First-principles data

Compound  Space group  Case  Theory  Remark  Result  experimental value
an adlayer of MoCp on Si-terminated Mo3Si(110)  -  1.35 nm² cell  rev-vdW-DF2  not checked against measurements; a forced packing, past saturation  E_form per adsorbate (mean, 5.2 nm⁻², reference states Mo(s), CH4(g), H2(g)) 5.71 eV  -
adsorbed Mo(CO)6 on the clean (001) surface of C54-TiSi2  -  adsorbed without dissociation, 0.64/nm²  rev-vdW-DF2  not checked against measurements; may include a relaxation of the slab itself; the thin slab distorts; the surface is metastable, as it has a lower form; at best metastable, as a reacted form is lower in r2SCAN+rVV10  energy of adsorption, negative when adsorption is favorable -3.06 eV  -
tetragonal PdSn3Sr  I4mm  -  r2SCAN  -  unit cell dimension a 4.832 Å; unit-cell parameter c 11.284 Å  a = 4.79, c = 11.23 Å (diffraction)
periodic stack of TiO2 and ZrO2 (110) layers sharing one rutile lattice  -  2 cation layers alternating with 2, no applied stress, P-1 space group  r²SCAN+rVV10  not checked against measurements  ECN of Zr 6; largest Zr displacement magnitude u_max from ideal positions 0.10 Å; largest O displacement magnitude u_max from ideal positions 0.18 Å  -
orthorhombic BCoMo  Pnma  r2SCAN cell and atomic positions, with c > a > b  HSE06 + Boltzmann transport with a constant relaxation time  the same calculation in r2SCAN missed its lab check on Hall coefficients for a constant mean free path  low-field ordinary Hall constant at 295 K for a field applied along the a direction (positive if hole-like) 6.52 ×10⁻¹⁰ m³/C; normal Hall coefficient at 295 K (low field along b, negative for n-type conduction) 9.18 ×10⁻¹⁰ m³/C; ordinary part of the weak-field Hall coefficient at 295 K for H//c (RH < 0 if electron-like) -6.88 ×10⁻¹⁰ m³/C; ordinary Hall effect (OHE) coefficient averaged over orientations at 295 K (weak field, negative for electrons) 2.94 ×10⁻¹⁰ m³/C  -
antipolar o-ZrO2 (100) film (Pbca, freestanding, 6 cation layers thick)  -  Miller indices referred to a 10.1 × 5.3 × 5.1 Å cell, 2 HF adsorbed per 27 Å² surface cell on each side  one-shot HSE06 on r²SCAN+rVV10 orbitals and geometries  not checked against measurements; sensitive to the arrangement of H; the k-mesh can miss a band edge  χ (bulk CBM, two-surface average) 3.21 eV  -
a stack of pseudomorphic Si0.75Ge0.25 on Si(001)  -  interface 2  HISS  not checked against measurements  conduction band offset (CBM of Si less that of Si0.75Ge0.25) -0.04 eV  -
amorphous SiO2 with 4.1 OH per nm²  -  reaction O-H* + Ru(tmm)(CO)3 → O-Ru(CO)3(tmm·H)* (Ru(tmm)(CO)3 = tricarbonyl(trimethylenemethane)ruthenium) at a full inhibitor layer of butyl(dimethylamino)dimethylsilane (bound by SiMe2(nBu)(NMe2) + H* → SiC6H15* + C2H7N; 2.1 per nm²), 1.45 nm² cell, gas at 10 Pa  transition-state theory on rev-vdW-DF2//r²SCAN+rVV10  not checked against measurements; from a constrained structure, not a true saddle; one patch of a glass that a learned potential made; the slab has a lower form; with estimated vibrations  Ea(from adsorbed state, 250 °C) in the Arrhenius rate law 1.39 eV; common logarithm of the forward reaction rate coefficient (per second, from the adsorbed state) at 250 °C -1.5; log10 of the reverse rate constant in s⁻¹ at 250 °C 7.1; log10(r_fwd / s⁻¹) per site at 250 °C, reverse reaction neglected -12.2  -